crystal & symmetry & functional & remark & volume per atom [Å³ per atom] & observed \\
\hline
Gd(NO₃)(OH)₂ & #4 & r²SCAN & - & 10 & volume = 10.11 Å³/atom (296 K, diffraction) \\
LaRh & Cmcm & PET-MAD (a learned potential that was trained on r2SCAN), at its own relaxed structure and not DFT's & - & 23 & - \\
Magnéli phase W₁₀O₂₉ & - & HSEsol & - & 13 & volume = 13.67 Å³/atom (diffraction) \\
dinickel phosphide (Ni₂P) & #189 & r2SCAN+D3 & - & 11 & volume = 11.17 Å³/atom (diffraction) \\
FLiBe (Li₂BeF₄) & #148 & MACE-MPA-0 (a learned potential that was trained on PBE), at its own relaxed structure and not DFT's & - & 12 & volume = 10.82 Å³/atom (diffraction) \\
magnesium indium sulfide (MgIn₂S₄) & #74 & optB88-vdW & - & 23 & MgIn2S4 (Fd-3m): volume = 21.80 Å³/atom (diffraction) \\
alpha-zirconium monosilicide & - & PBE0 & - & 17 & volume = 17.41 Å³/atom (diffraction) \\
cobalt chromite spinel & - & r2SCAN+D3 & D3 may have made this false & 10 & volume = 10.34 Å³/atom (diffraction) \\
Cs3Bi2I6Cl3 & P-3m1 & PBE+D3 & - & 42 & - \\
half-Heusler TiCoSn & - & rev-vdW-DF2 & - & 17 & volume = 17.97 Å³/atom (diffraction) \\
anti-CdCl2-type diyttrium carbide & - & PBE & - & 23 & volume = 22.71 Å³/atom (diffraction) \\
sodium metasilicate (Na₂SiO₃) & #36 & BLYP & - & 13 & volume = 12.58 Å³/atom (diffraction) \\
defect chalcopyrite zinc gallium selenide & #82 & optB88-vdW & - & 25 & - \\
inverse spinel nickel ferrite & #74 & PBEsol & - & 10 & - \\
Pb₂VO₂(SeO₃)₂Cl & #4 & PBE & - & 17 & volume = 15.75 Å³/atom (293 K, diffraction) \\
CuSe₃Br & #53 & revTPSS & - & 25 & volume = 24.80 Å³/atom (diffraction) \\
zinc-blende cadmium selenide & - & SCAN & - & 29 & CdSe (P63mc): volume = 28.05 Å³/atom (diffraction) \\
chiolite (Na₅Al₃F₁₄) & - & AM05 & - & 12 & volume = 11.63 Å³/atom (diffraction) \\
1T-TiSe2 & P-3m1 & LDA & - & 20 & volume = 21.80 Å³/atom (diffraction) \\
perovskite holmium cobaltite & - & HSE06+D3 & - & 10 & volume = 10.27 Å³/atom (diffraction) \\
MnWO4 & P2/c & PBE+U & - & 12 & volume = 11.53 Å³/atom (diffraction) \\
rhombohedral CsGeCl3 & R3m & PBE0 & - & 34 & - \\
GdPdBi & #216 & vdW-DF2 & - & 29 & - \\
rubidium chlorate (RbClO₃) & #160 & r2SCAN+rVV10 & - & 17 & volume = 17.51 Å³/atom (diffraction) \\
NbAu₂ & #191 & rVV10 & - & 18 & volume = 16.69 Å³/atom (diffraction) \\
GdRu2 & P63/mmc & PET-OMat (a learned potential that was trained on PBE), at its own relaxed structure and not DFT's & - & 18 & - \\
Ba3Zr2S7 & P42/mnm & rVV10 & - & 27 & volume = 26.32 Å³/atom (153 K, diffraction) \\
LiLuF4 & I41/a & BEEF-vdW & - & 12 & - \\
L12 YbIn₃ & - & vdW-DF3-opt2 & - & 24 & volume = 24.51 Å³/atom (diffraction) \\
Tl3AsSe3 & R3m & RPBE & it relaxed far from the starting structure & 41 & volume = 28.50 Å³/atom (diffraction) \\
rock-salt SrSe & Fm-3m & PBE & - & 31 & volume = 30.23 Å³/atom (diffraction) \\
marcasite-type ruthenium diarsenide & #58 & PBE0 & - & 17 & volume = 16.61 Å³/atom (diffraction) \\